Formula & Symmetry & Case & Functional & Result & experiment \\
\hline
HfNb2TiO8 & Pm & -2.4% uniaxial strain along [100] & r2SCAN meta-GGA & maximum distance from Ti to its first-shell neighbors 2.022 Å; mean transverse strain ε$_{trans}$ 0.928 % & - \\
MgZn$_{3}$S$_{4}$ & P$\bar{4}$3m & -1.5% (111) biaxial strain & HSE06@PBE & computed minimum vertical band gap 3.396 eV & Zn0.75Mg0.25S (alloy, P63mc): band gap = 3.95 eV (film, 300 K, optical transmission) \\
PtNi$_{3}$SiGe$_{3}$ & Pm & - & DFT-LDA & computed bandgap 0.0 eV & - \\
SnS2 & - & sheet & rev-vdW-DF2 & computed bandgap 1.5 eV & - \\
WMo$_{5}$ & C2/m & +2% (100) biaxial strain & EAM (force field) & strain energy 18.08 meV atom⁻¹; average of the two in-plane principal stresses (tension taken as positive) 9.045 GPa & - \\
MgMn$_{2}$Se$_{3}$ & Cmcm & +3% (001) biaxial strain & PET-OMat-S (machine-learned potential) & strain energy 13.14 meV atom⁻¹; average of the two in-plane principal stresses (tension taken as positive) 3.450 GPa & - \\
MgSiNSb & P3m1 & - & GGA-PBEsol & Hill shear modulus 28.45 GPa; VRH Young's modulus 74.06 GPa; C11 139.1 GPa; C12 39.89 GPa; C13 23.56 GPa; C33 113.8 GPa & - \\
W$_{3}$MoC$_{4}$ & Amm2 & under uniaxial strain of +0.75% in the [100] direction & LAK & DOS within ~0.2 eV of E$_{F}$ 0.136 states/eV per atom & - \\